AgSSeY (Cmm2)
functional: DD-r2SCANH
theoretical band gap: 2.11 eV

F8InPd2 (C2/m), +1% uniaxial deformation along [010], cell otherwise fixed
functional: HISS
theoretical band gap: 0.00 eV

Cd2SeTe (I-42d)
functional: HSE06
theoretical band gap: 1.41 eV

Lu2O3 (Pnma)
functional: PBEsol
theoretical band gap: 2.64 eV
measured: Lu2O3 (cubic, Ia-3): band gap = 5.8 eV

AlO3Y (P21/m)
functional: mTASK
theoretical band gap: 7.70 eV

Ti3ZnGa3Ge2 (P-62m), on the lattice of Sc3ZnGa3Ge2
functional: HSE12
theoretical band gap: 0.00 eV

Al2CaO8Si2 (P-3)
functional: WC
theoretical band gap: 5.04 eV

AlB3N4 (P-4m2), +3% [110] uniaxial strain
functional: evGW0@r2SCAN
theoretical band gap: 4.83 eV

Mn2FeGe (F-43m)
functional: HSE06
theoretical band gap: 0.00 eV

F2SeTeY2 (C2/m), -0.5% (010) biaxial strain
functional: DD-RSH-CAM
theoretical band gap: 1.97 eV

BaLi4P2 (R-3m)
functional: vdW-DF-cx
theoretical band gap: 0.69 eV

CuAl3P2S2 (P-4m2)
functional: HSE06
theoretical band gap: 2.27 eV

GaIn4P4Sb (Imm2), under 3 GPa pressure
functional: evGW0@r2SCAN
theoretical band gap: 1.09 eV

Al2Ga3N5 (I-4m2)
functional: PBEsol
theoretical band gap: 2.45 eV
measured: Al0.4Ga0.6N (alloy, wurtzite, P63mc): band gap = 4.22 eV (film, 295 K, optical transmission)

GeSi3 (P-6m2)
functional: HSE06
theoretical band gap: 0.88 eV

CoCu2In2 (P3m1), under 16 GPa pressure
functional: HSE06
theoretical band gap: 0.00 eV

Cu2GaInSe2Te2 (C2), +1.5% (001) biaxial strain
functional: r2SCAN
theoretical band gap: 0.25 eV

In5Al2P4As3 (R3m)
functional: DD-r2SCANH+SOC
theoretical band gap: 1.35 eV

D019 GeMn3, +1.6% (0001) biaxial strain
functional: LDA (VWN)
theoretical band gap: 0.00 eV
measured: unstrained GeMn3 (phase not stated): band gap = 0 eV (a metal, no gap)

NbO5V (Ama2)
functional: DD-PBE0
theoretical band gap: 4.65 eV

Heusler ScPd2Sn (Fm-3m), +1% uniaxial strain along [001]
functional: PBEsol+SOC
theoretical band gap: 0.00 eV
measured: unstrained ScPd2Sn (BiF3 type, Fm-3m): band gap = 0 eV (a metal, no gap)

Hf2Se4Te2Ti (P3m1), +4.5% shear deformation between [11-20] and [0001]
functional: r2SCAN+D3(BJ)
theoretical band gap: 0.00 eV

Lu3ScC2F4 (Cm)
functional: optB88-vdW
theoretical band gap: 1.00 eV

Ca4N6NbTa (C2)
functional: HSE06
theoretical band gap: 2.17 eV

CuInSb (P21/m)
functional: HSEsol
theoretical band gap: 0.00 eV

SnSi3 (P-6m2)
functional: LDA+SOC
theoretical band gap: 0.00 eV

Al5Ni4Ti (P4/mmm)
functional: rSCAN
theoretical band gap: 0.00 eV

Be2SeTe (I-42d)
functional: HSE06
theoretical band gap: 2.95 eV

antiperovskite IK3O
functional: HSE06
theoretical band gap: 2.25 eV

Cu2ZnGeS2Se2 (Fmm2), on the lattice of Cu2ZnSiS2Se2
functional: r2SCAN
theoretical band gap: 0.52 eV
measured: Cu2ZnGeS2Se2 (alloy, I-4): band gap = 1.69 eV (film, external quantum efficiency edge)

Au2Pd3Zr (Cmmm), -2% (001) biaxial strain
functional: HSE06
theoretical band gap: 0.00 eV

AlInN2 (R-3m), under 2.5 GPa pressure
functional: DD-PBE0
theoretical band gap: 3.05 eV
measured: Al0.5In0.5N (alloy, wurtzite, P63mc): optical gap = 2.56 eV (film, sputtered on sapphire, degenerate n-type 10^20-10^21 cm-3, Burstein-Moss shifted)